{"compound": "zinc-blende AgBr", "system": "+1.5% biaxial strain in the (001) plane, other dimensions held", "method": "GFN1-xTB (tight binding)", "computed band gap [eV]": 2.60, "lab value": "unstrained AgBr (Fm-3m): band gap 2.5 eV (powder, UV-vis diffuse reflectance)"}
{"compound": "rhombohedral PbZnSe₂", "space_group": "R3̄m", "method": "PBE+SOC", "computed band gap [eV]": 0.00}
{"compound": "monoclinic Ga₄AlAs₅", "space_group": "Cm", "method": "vdW-DF-cx", "computed band gap [eV]": 0.36, "lab value": "Al0.2Ga0.8As (alloy, F-43m): band gap 1.7 eV (film, host layers of quantum well solar cell)"}
{"compound": "monoclinic ScCu₂InO₄", "space_group": "C2/m", "system": "+2.4% biaxial strain in the (100) plane", "method": "PBE+U", "computed band gap [eV]": 1.12}
{"compound": "tetragonal MgSc₂O₄", "space_group": "I4/mmm", "method": "DFT (PBE)", "computed band gap [eV]": 2.48}
{"compound": "trigonal ScLuTi₂O₆", "space_group": "P3̄m1", "method": "DFT (PBE)", "computed band gap [eV]": 0.00}
{"compound": "orthorhombic GeSnSSe", "space_group": "Pmm2", "method": "DFT (LDA)", "computed band gap [eV]": 0.00}
{"compound": "trigonal Ti₂MoN₃", "space_group": "P3̄m1", "system": "at 1.5 GPa", "method": "WC", "computed band gap [eV]": 0.00}
{"compound": "rhombohedral CdZnS₂", "space_group": "R3m", "method": "DFT (PBEsol)", "computed band gap [eV]": 1.25}
{"compound": "trigonal Al₄Te₂SeS", "space_group": "P3m1", "system": "at 1 GPa", "method": "GW (G₀W₀@PBE)", "computed band gap [eV]": 1.48}
{"compound": "orthorhombic RhCu₃", "space_group": "Cmmm", "system": "+1.5% biaxial strain in the (001) plane", "method": "DFT (r2SCAN)", "computed band gap [eV]": 0.00}
{"compound": "tetragonal Zn₃SeTe₂", "space_group": "I4̄m2", "system": "I-4m2 order", "method": "r2SCANh", "computed band gap [eV]": 2.26}
{"compound": "orthorhombic GeHf₃O₈", "space_group": "Cmmm", "method": "HSE06@PBE", "computed band gap [eV]": 4.13}
{"compound": "tetragonal LaC₂", "space_group": "I4/mmm", "system": "at 8 GPa", "method": "DFT (PBE)", "computed band gap [eV]": 0.00, "lab value": "LaC2 (I4/mmm) at ambient pressure: band gap 0 eV (a metal, no gap)"}
{"compound": "monoclinic Mo₂SSe₂Te", "space_group": "Cm", "system": "at 1 GPa", "method": "LAK", "computed band gap [eV]": 0.63}
{"compound": "monoclinic Sc₃InN₄", "space_group": "C2/m", "system": "at 6 GPa", "method": "LAK", "computed band gap [eV]": 1.57}
{"compound": "tetragonal GaPO₄", "space_group": "I4̄", "system": "+2.4% uniaxial strain along [110]", "method": "HSE06@PBE", "computed band gap [eV]": 6.78, "lab value": "unstrained GaPO4 (P3121): band gap 7.1 eV"}
{"compound": "rhombohedral LiNbBr₆", "space_group": "R3̄", "method": "PBE0@PBE", "computed band gap [eV]": 3.21}
{"compound": "Al2SeS", "system": "sheet, -1% biaxial strain in its plane", "method": "DFT (r2SCAN)", "computed band gap [eV]": 2.38}
{"compound": "Co2AgAl", "space_group": "P-6m2", "method": "DFT (LDA)", "computed band gap [eV]": 0.00}
{"compound": "monoclinic Cs₂GeSe₃", "space_group": "C2/m", "method": "DFT (PBEsol)", "computed band gap [eV]": 1.60}
{"compound": "monoclinic Al₄P₃Sb", "space_group": "Cm", "system": "+3.6% shear strain between [010] and [001]", "method": "LAK", "computed band gap [eV]": 1.18}
{"compound": "rhombohedral InGaSe₃", "space_group": "R3c", "method": "PBE+D3", "computed band gap [eV]": 0.00}
{"compound": "ZrMo3Fe3Ge6", "space_group": "Cmm2", "method": "DFT (PBEsol)", "remark": "not the ground state", "computed band gap [eV]": 0.00}